Formula & Space group & System & Theory & Remark & Result & experimental value \\
\hline
Ag3Cu3In2 & Pmm2 & - & PBEsol & doubtful & a 2.913 Å; b lattice parameter 8.520 Å; unit-cell edge length c 5.331 Å & - \\
orthorhombic Ir1 Mo1 O5 & Amm2 & - & PBEsol & - & volume per atom 12.9 Å³/atom & - \\
monoclinic hafnium oxide & - & (001) slab, 10.5 Å film & r2SCAN & - & CBM depth below vacuum 2.76 eV & HfO2 (phase not stated): electron affinity = 2.5 eV \\
orthorhombic Mo3 Se2 Te6 W1 & Pmm2 & $\mathrm{Fe_{Mo}}$ center (next to 6 Te), 1 in 6 & rev-vdW-DF2 & - & a 3.486 Å; b lattice parameter 13.77 Å; unit-cell edge length c 6.007 Å; average distance from the dopant site to its 6 nearest neighbors 2.646 Å; change in cell volume per atom -0.677 % & - \\
rhombohedral Ca1 O8 Pt3 Sr1 & R3m & - & PBE & - & heat of formation -1.36 eV atom⁻¹ & - \\
orthorhombic Ba1 Si4 Sr1 & C222$_1$ & (110) slab, 20.0 Å film & r2SCAN & - & average nearest-neighbor distance 2.667 Å; geometric slab thickness excluding atomic radii 18.50 Å; minimum distance between any two atoms 2.278 Å & - \\
monoclinic In1 La6 Mg1 & Cm & - & PET-OMAD-S (machine-learned potential) & without LO-TO splitting & highest Γ-point phonon frequency 180 cm⁻¹ & - \\
tetragonal Cd2 S1 Se1 & P4/nmm & (100) slab, 4.0 Å film & LDA & doubtful: it includes the strain energy of another functional's geometry & surface energy per unit area 0.54 J m-2 & - \\
tetragonal platinum(II) sulfide & - & $\mathrm{V_{Pt}}^{×}$ center, under -0.75% of biaxial strain in the (001) plane, 32-atom cell, S-rich & PBE & doubtful: it includes the strain energy of another functional's geometry & ΔE$_f$ 0.89 eV & - \\
orthorhombic Ge1 Si1 Ti1 W1 & Pmm2 & $\mathrm{Nb_{W}}$ center, 1 in 8 & r2SCAN & - & a 3.120 Å; b lattice parameter 8.039 Å; unit-cell edge length c 4.854 Å; average distance from the dopant site to its 12 nearest neighbors 2.842 Å; change in cell volume per atom 0.739 % & - \\
cubic potassium chloride (KCl) & Pm$\bar{3}$m & $\mathrm{Ba_{K}}$ center, 1 in 16 & LDA & doubtful: the moment doesn't fit the electron count, so bands are partly filled on this k-mesh & calculated widest band gap in the vicinity of the Fermi level 5.136 eV; calculated energy gap between occupied and unoccupied states 0.000 eV & undoped KCl (Fm-3m): band gap = 8.1 eV (threshold of recombination-luminescence excitation) \\
monoclinic Mo2 S1 Se3 & P2/m & 2D slab, 1 layer & PBE+D3(BJ) & doubtful & CBM depth below vacuum 3.70 eV & - \\
ruthenium (Ru) & - & (10$\bar{1}$0)-cut slab, about 7 Å thick, with Pt for the outermost Ru & PBEsol & doubtful & DOS within ~0.2 eV of E$_F$ 1.162 states/eV per atom & - \\
cubic Ag1 Br4 Cu3 & P$\bar{4}$3m & - & PBE & - & polycrystalline longitudinal sound velocity 3.181 km s⁻¹; S-wave velocity of the polycrystalline material 1.353 km s⁻¹; Debye temperature (elastic) 155.2 K & - \\
Au4O3S3 & C2 & (100) surface, 8.6 Å film & PBEsol & - & calculated VBM–CBM gap 0.26 eV & - \\
trigonal N2 Nb1 V1 & P3m1 & (11$\bar{2}$0) slab, 6.1 Å film & PET-OMat-S (machine-learned potential) & - & surface energy per unit area 1.28 J m-2 & - \\